{"formula": "MoCoAl", "sg": "P31m", "xc": "MACE-MPA-0 (machine-learned potential)", "remark": "without LO-TO splitting", "top zone-centre optical mode [cm-1]": 404}
{"formula": "orthorhombic KTa3O8", "sg": "Pmmn, orthorhombic", "xc": "SevenNet-l3i5 (machine-learned potential)", "average volume per atom [Å³/atom]": 16.1}
{"formula": "BaSrTiZrO6", "sg": "Pmmm", "xc": "DFT-LDA", "directionally averaged hole effective mass (harmonic mean) [m₀]": 1.234}
{"formula": "CuAu-type NiPt", "xc": "GGA-PBE", "remark": "doubtful: it includes the strain energy of another functional's geometry", "total energy with respect to the CuPt structure type [meV per atom]": -37.96}
{"formula": "tetragonal YNi2Si2", "sg": "I4/mmm, tetragonal", "xc": "GGA-PBEsol", "density of electronic states g(E) within roughly 0.2 eV on either side of the Fermi level [states/eV per atom]": 0.617}
{"formula": "Li2NbBiO6", "sg": "R-3", "case": "+2.25% biaxial strain in the (0001) plane", "xc": "GGA-PBEsol", "average electron effective mass [m₀]": 0.72}
{"formula": "rhombohedral Nb2Si4C5", "sg": "R-3m, rhombohedral", "xc": "rev-vdW-DF2", "density of electronic states g(E) within roughly 0.4 eV on either side of the Fermi level [states/eV per atom]": 0.214}
{"formula": "In4GaAs3Sb2", "sg": "Cm", "xc": "GGA-PBEsol", "shortest Sb–neighbor distance in the first coordination shell [angstrom]": 2.652, "distance from Sb to its farthest first-shell neighbor [angstrom]": 2.815}
{"formula": "W2MoO9", "sg": "Cmmm", "case": "+3% biaxial strain in the (100) plane", "xc": "GGA-PBEsol", "average volume per atom [Å³/atom]": 15.7}
{"formula": "cubic Pb2SnTiO6", "sg": "Fm-3m, cubic", "xc": "GGA-PBEsol", "cell length a [angstrom]": 7.992, "density [g/cm^3]": 8.810, "avg. NN distance r_NN [angstrom]": 2.134, "shortest Sn–neighbor distance in the first coordination shell [angstrom]": 2.047, "distance from Sn to its farthest first-shell neighbor [angstrom]": 2.047}
{"formula": "Li2BiNbS6", "sg": "R-3", "xc": "GGA-PBEsol", "formation energy per atom [eV atom⁻¹]": -0.59}
{"formula": "trigonal ordered In0.5Ga0.5N", "sg": "P3m1, trigonal", "xc": "r²SCAN", "lowest ω_opt(Γ) (< 0 if imaginary) [cm-1]": 105.4}
{"formula": "fcc iron", "sg": "Fm-3m, cubic", "xc": "LAK", "remark": "not the ground state", "density of electronic states g(E) within roughly 0.2 eV on either side of the Fermi level [states/eV per atom]": 0.751, "average Fermi velocity [10⁵ m/s]": 4.847, "spin polarization around the Fermi energy [%]": -66.81, "highest spin magnetic moment among all atomic sites [μB]": 3.021, "observed": "ordered moment 0.7 μB (γ, for Fe, neutron diffraction)"}
{"formula": "monoclinic TiVO4", "sg": "P2_1/c, monoclinic", "case": "under biaxial strain of +1.5% in the (001) plane", "xc": "r²SCAN", "highest spin magnetic moment among all atomic sites [μB]": 0.988}
{"formula": "orthorhombic TaW2MoTe8", "sg": "Pmm2, orthorhombic", "xc": "rev-vdW-DF2", "average volume per atom [Å³/atom]": 25.7}
{"formula": "cubic AuAl", "sg": "Pm-3m, cubic", "xc": "r²SCAN", "density of electronic states g(E) within roughly 0.2 eV on either side of the Fermi level [states/eV per atom]": 0.311, "average Fermi velocity [10⁵ m/s]": 11.58, "total energy with respect to the Cmmm structure [meV per atom]": 33.22}
{"formula": "rock-salt indium nitride", "sg": "Fm-3m, cubic", "xc": "RPBE", "average volume per atom [Å³/atom]": 13.5, "observed": "InN (P63mc): volume 15.39 Å³/atom (diffraction)"}
{"formula": "Ge5Si7", "sg": "P3m1", "xc": "GGA-PBEsol", "average volume per atom [Å³/atom]": 21.2}
{"formula": "orthorhombic NbWGe2Si2", "sg": "Amm2, orthorhombic", "xc": "GGA-PBE", "density of electronic states g(E) within roughly 0.2 eV on either side of the Fermi level [states/eV per atom]": 0.277}
{"formula": "rhombohedral MgCd2Zn2S5", "sg": "R3m, rhombohedral", "case": "at a pressure of 2 GPa", "xc": "WC", "calculated minimum direct energy gap [eV]": 1.722}
{"formula": "tetragonal Pb2FeNbO6", "sg": "P4/mmm, tetragonal", "case": "under biaxial strain of +1.2% in the (001) plane", "xc": "GGA-PBE", "remark": "not the ground state", "calculated band gap [eV]": 0.00, "observed": "unstrained PbFe0.5Nb0.5O3 (perovskite, Cm): band gap 2.67 eV (ceramic)"}
{"formula": "rhombohedral AgF2H", "sg": "R-3m, rhombohedral", "xc": "GGA-PBE", "lowest ω_opt(Γ) (< 0 if imaginary) [cm-1]": 101.3, "mean high-frequency relative permittivity": 2.333, "n_avg (long-wavelength limit, mean over directions)": 1.527}
{"formula": "tetragonal Mg3SSe2", "sg": "I-4m2, tetragonal", "xc": "PW91", "remark": "doubtful", "directionally averaged hole effective mass (harmonic mean) [m₀]": 0.612}
{"formula": "orthorhombic Ga6AlSb7", "sg": "Imm2, orthorhombic", "xc": "LAK", "calculated band gap [eV]": 0.36}
{"formula": "Hf2ZrSnSe8", "case": "two-dimensional structure, both in-plane lattice constants changed by -0.5%", "xc": "GGA-PBEsol", "avg. NN distance r_NN [angstrom]": 2.664, "separation of the outermost nuclei along the surface normal [angstrom]": 3.194, "shortest Zr–neighbor distance in the first coordination shell [angstrom]": 2.678, "distance from Zr to its farthest first-shell neighbor [angstrom]": 2.680}
{"formula": "PdCd3", "sg": "Pm-3m", "case": "+3% uniaxial strain along [001], other dimensions held", "xc": "GGA-PBEsol", "avg. NN distance r_NN [angstrom]": 2.942, "shortest Pd–neighbor distance in the first coordination shell [angstrom]": 2.942, "distance from Pd to its farthest first-shell neighbor [angstrom]": 2.987}
{"formula": "zinc-blende gallium nitride", "case": "uniaxial strain ∥ [001]: +1.6%", "xc": "PET-OMAD-S (machine-learned potential)", "remark": "without LO-TO splitting", "top zone-centre optical mode [cm-1]": 530, "observed": "unstrained GaN (F-43m): highest zone-centre phonon 552 cm⁻¹"}
{"formula": "TiSiO4", "sg": "Cmmm", "case": "+1.5% biaxial strain in the (001) plane, other dimensions held", "xc": "HSEsol", "calculated band gap [eV]": 2.59}
{"formula": "β-tin-type InSb", "sg": "I-4m2", "case": "+1% biaxial strain in the (001) plane, other dimensions held", "xc": "r2SCAN+rVV10", "density of electronic states g(E) within roughly 0.2 eV on either side of the Fermi level [states/eV per atom]": 0.394, "average Fermi velocity [10⁵ m/s]": 12.46}
{"formula": "t-zirconia", "case": "uniaxial strain ∥ [001]: +2%", "xc": "rigid-ion Morse (force field)", "remark": "doubtful", "lowest ω_opt(Γ) (< 0 if imaginary) [cm-1]": 415.2}
{"formula": "α-Pd3Mg", "sg": "I4/mmm", "xc": "PET-OMat-S (machine-learned potential)", "average volume per atom [Å³/atom]": 15.6}
{"formula": "alpha-Ga2O3", "sg": "R-3c", "xc": "GGA-PBEsol", "average electron effective mass [m₀]": 0.23, "observed": "Ga2O3 (alpha (corundum, rhombohedral), R-3c): electron mass 0.297 m_e (film, in the basal plane, infrared ellipsometry)"}